Computed values

When unstrained Al2O3 (corundum, R-3c) is measured, the highest zone-centre phonon is 751 cm⁻¹ (ceramic, Raman backscattering). Within GGA-PBE, sapphire (Al$_2$O$_3$) (-3.6% biaxial strain in (0001), no Poisson relaxation) (remark: without LO-TO splitting) is found to have a highest zone-center phonon of 800 cm⁻¹.
Within PBE+D3(BJ), WMoS$_4$ (space group Pmma) (under 2 GPa) is found to have a volume of 16.8 Å³ per atom.
When unstrained SiC (α, P63mc) is measured, the electron mass is 0.6 m_e (averaged effective mass). 21R-SiC (-1.6% equibiaxial strain in (0001)) was studied in GGA-PBE, where its electron effective mass equals 0.51 electron masses.
Experimentally, ZrO2 (Fm-3m) has a band gap of 5.8 eV (cubic fluorite, indirect). Within GGA-PBEsol, cubic ZrO2 (space group Fm-3m) is found to have a calculated band gap of 3.32 eV.
As measured, unstrained Ge2Sb2Te5 (amorphous) has an optical gap of 0.7 eV (optical absorption). Ge$_2$Sb$_2$Te$_5$ (space group Cm) (+2% biaxial strain in (001), no Poisson relaxation) was studied in GGA-PBE (remark: doubtful: the gap is so narrow that the bands may be crossed or inverted), where its calculated band gap equals 0.13 eV.
Within MACE-MPA-0 (machine-learned potential), MgIr$_2$O$_4$ (space group Fd$\bar{3}$m) (remark: without LO-TO splitting) is found to have a highest zone-center phonon of 508 cm⁻¹.
Within PET-MAD-S 1.6 (machine-learned potential), GaAlN$_2$ (space group Cm) is found to have a formation energy of -1.16 eV per atom.
Within rev-vdW-DF2, Ge$_2$BiSbTe$_5$ (space group R3m) (under 6 GPa) is found to have a volume of 27.5 Å³ per atom.
Measurements on Zn0.8Mg0.2O (alloy, wurtzite, P63mc) find an optical gap of 3.75 eV (film, 300 K, nominal composition, Mg fraction 0.1725 by EDX, Tauc plot of absorption). MgZn4O5 (space group R-3m) was studied in r²SCAN, where its calculated band gap equals 1.83 eV.
When unstrained ZnS (phase not stated) is measured, the hole mass is 0.59 m_e. 24R-ZnS (ε = +2% along [0001], all other strain components zero) was studied in GGA-PBEsol, where its hole mass (harmonic mean over directions) equals 0.400 m_e, its energy relative to the unstrained cell equals 3.069 meV/atom and its uniaxial stress, positive in tension equals 2.805 GPa.
Mo$_4$S$_3$Se$_5$ (space group P3m1) was studied in PBE+D3(BJ), where its volume equals 18.8 Å³ per atom.
As measured, RbF (NaCl structure, Fm-3m) has a band gap of 10.35 eV. B2 RbF was studied in AM05, where its calculated smallest direct gap equals 5.889 eV.